r2SCAN predicts that orthorhombic Y₂CoNi₉ (Immm) has a crystal density of 7.95 g/cc and a formation energy ΔEcp relative to the most competing phases of 10 meV per atom.
r2SCAN+rVV10 predicts that tetragonal MgMnFeS₃ (P4/nmm) has a crystal density of 3.65 g/cc, a formation energy ΔEcp relative to the most competing phases of 59 meV per atom, an E_coh of 4.29 eV/atom and an electronic DOS g(EF) of 0.42 per eV per atom.
r2SCAN gives trigonal Al₂₁C₂N (P321) (NM calculation) a crystal density of 2.78 g/cc, an E_coh of 4.08 eV/atom and an electronic DOS g(EF) of 0.283 per eV per atom.
Experiment gives V2O5 (Pmmn) a smallest direct gap of 2.3 eV (powder, diffuse reflectance). HSE06 gives V2O5 (C2/m) a computed Eg^dir of 1.85 eV.
r2SCAN predicts that orthorhombic KNaAg₂(NO₃)₂F₂ (Imm2) has a magnetic moment of 0.00 μ_B/atom.
PBEsol predicts that ZrV4As2 (P42/mnm) has a B0 of 180 GPa.
Experimentally, AgNbO3 (Pbcm) has a volume of 12.15 Å³/atom (292 K, diffraction). r2SCAN predicts that AgNbO3 (I41) has a volume of 15.6 Å³ per atom.
r2SCAN predicts that a (100)-oriented surface of β-gallia (C2/m) has a surface formation energy of 0.68 J/m2.
r2SCAN gives triclinic Ba₃RuP₃ (P1̄) a volume of 29.7 Å³ per atom.
r2SCAN+rVV10 predicts that triclinic MnGaAlTe₄ (P1̄) has a shear modulus of 12 GPa and a Young modulus of 29 GPa.
r2SCAN gives monoclinic Mg₃FeInN₄ (Cc) a magnetic moment of 0.00 μ_B/atom.
r2SCANh gives rhombohedral HfTaN₃ (R3̄) a formation enthalpy of -1.53 eV/atom.